First-principles data

1. 2H-ScCuO2: HSE06 unit cell dimension a 3.230 Å, lattice parameter c 11.40 Å, volumetric mass density 4.532 g cm⁻³, average nearest-neighbor distance 1.908 Å, shortest O nearest-neighbour distance 1.837 Å, longest O bond length in the first coordination shell 1.837 Å; vs experimental value: a = 3.218, c = 11.405 Å (250 K, diffraction)